DFT results

Pb2MgMoO6 in I4/m, tetragonal
functional: MACE-MPA-0 (machine-learned potential)
V/N: 13 A^3/atom

nickel
functional: optB88-vdW
V/N: 11 A^3/atom
measured: volume 10.94 Å³/atom (293 K, diffraction)

FePtNi4 in P3m1, +1% biaxial strain in the (0001) plane
functional: EAM (force field)
V/N: 12 A^3/atom

HfZr4TiN6 in Cm, monoclinic, (100) plane strained biaxially by -3.6%
functional: r²SCAN
V/N: 11 A^3/atom

GaAlN2 in P3m1, trigonal
functional: SevenNet-0 (machine-learned potential)
V/N: 11 A^3/atom

Rh3Te8 in R-3, rhombohedral
functional: PET-OMat-S (machine-learned potential)
V/N: 25 A^3/atom

GeSi3O8 in Immm, orthorhombic, (010) plane strained biaxially by +3%
functional: r²SCAN
V/N: 9 A^3/atom

B2 AlNi in Pm-3m, +3% biaxial strain in the (111) plane
functional: PET-MAD-S 1.6 (machine-learned potential)
V/N: 12 A^3/atom
measured: unstrained AlNi (Pm-3m): volume 11.96 Å³/atom (diffraction)